First-principles data

[r²SCAN+rVV10] HfRb2Se6U [#225], ISPIN = 1: formation enthalpy = -1.35 eV per atom
[r²SCAN+U] Mn4O5Zn [#160]: formation enthalpy = -1.90 eV per atom
[r2SCAN] AuBiNa2 [#63]: formation enthalpy = -0.45 eV per atom
[r²SCAN+rVV10] Os2P2Sr [#139]: formation enthalpy = -0.74 eV per atom
[r2SCAN] B6Ca2Ir6Pt3 [#21]: formation enthalpy = -0.53 eV per atom
[r2SCAN] KScF4 [Amm2]: formation enthalpy = -3.86 eV per atom
[PBE] H6Mg2Ni [#225]: formation enthalpy = -0.08 eV per atom
[r²SCAN+rVV10] Cs2O [#136]: formation enthalpy = -1.10 eV per atom; vs observed: Cs2O (hexagonal, R-3m): formation enthalpy -346 kJ/mol (298 K)
[PBE] Cl3La2Se3Y [#189]: formation enthalpy = -2.15 eV per atom
[PBE] NiSb2Yb [#129]: formation enthalpy = -0.59 eV per atom
[r²SCAN+U] CrF6W [#225]: formation enthalpy = -2.74 eV per atom
[PBE] LaLiTe2 [#62]: formation enthalpy = -1.38 eV per atom
[PBE] I6MnRb2 [#225]: formation enthalpy = -0.83 eV per atom
[r2SCAN] Ca5TlSi2 [I4/mcm]: formation enthalpy = -0.55 eV per atom
[r²SCAN+U] Fe2LuO4 [#10]: formation enthalpy = -2.42 eV per atom
[r2SCAN] LiFeO2 [Fd-3m]: formation enthalpy = -1.87 eV per atom; vs observed: LiFeO2 (alloy, Fm-3m): formation enthalpy -750.7 kJ/mol (solution calorimetry)
[r2SCAN] Ag3S4Sb [#161]: formation enthalpy = -0.05 eV per atom
[r²SCAN+rVV10] KNiAlF6 [P312]: formation enthalpy = -3.20 eV per atom
[r2SCAN] CsSb2Sc [#187]: formation enthalpy = -0.73 eV per atom
[r2SCAN] BiNPa3 [#221]: formation enthalpy = -0.72 eV per atom
[HSE06+D3] Br6MgSr2 [#148]: formation enthalpy = -2.10 eV per atom
[r2SCAN] Ga2Np [#194]: formation enthalpy = -0.55 eV per atom
[r2SCAN] Be2Hf3Ni4Si2 [#71]: formation enthalpy = -0.63 eV per atom
[r2SCAN] Co3SiTi2 [#194]: formation enthalpy = -0.50 eV per atom